Simulation summary

compound; space group; case; measured; functional; remark; computed band gap [eV]
chalcopyrite AgGaSe₂; -; +4.5% biaxial strain in (001), no Poisson relaxation; unstrained AgGaSe2 (chalcopyrite, I-42d): band gap 1.83 eV (300 K); GGA-PBEsol; -; 0.0
rhombohedral MgCdS₂; #166; -; -; LAK; -; 2.2
orthorhombic SrPbTi₂O₆; #25; uniaxially strained by +1.2% along [010]; Pb0.5Sr0.5TiO3 (alloy): optical gap 3.55 eV (film); GGA-PBE; -; 2.2
wurtzite LiI; -; -; LiI (P63mc): optical gap 6.12 eV (film, exciton spectrum); r²SCAN; -; 5.0
orthorhombic perovskite BaTiO₃; -; +2.4% biaxial strain in (001), no Poisson relaxation; BaTiO3 (perovskite): band gap 3.2 eV (approximate, undoped); PBE0; -; 4.4
CdGeSe₂; -; nanosheet; -; GGA-PBEsol; -; 0.2
trigonal S; #152; -; S (Fddd): band gap 2.5 eV; PBE0@PBE; -; 3.5
trigonal IrPtCu; #156; -; -; GGA-PBEsol; -; 0.0
monoclinic Ge₃Si₅; #8; -; -; GGA-PBEsol; -; 0.4
tetragonal BaCuSeF; #129; -; band gap 3.0 eV (optical measurement); GGA-PBEsol; -; 1.3
LiInCl2; P4/mmm; -; -; GGA-PBEsol; -; 1.5
monoclinic In₃BN₄; #6; -; -; GGA-PBE; -; 0.2
SnS2; -; sheet, +1.6% uniaxial strain along a shortest lattice vector; -; WC; -; 1.4
rhombohedral MnS; #166; ε_biax = -1.2% in the (0001) plane; -; GGA-PBEsol; doubtful; 0.2
trigonal MoWSSe₃; #156; uniaxially strained by -1.5% along [0001]; -; LDA; -; 0.7
W₂Se₃O; -; nanosheet; -; GGA-PBE; -; 1.3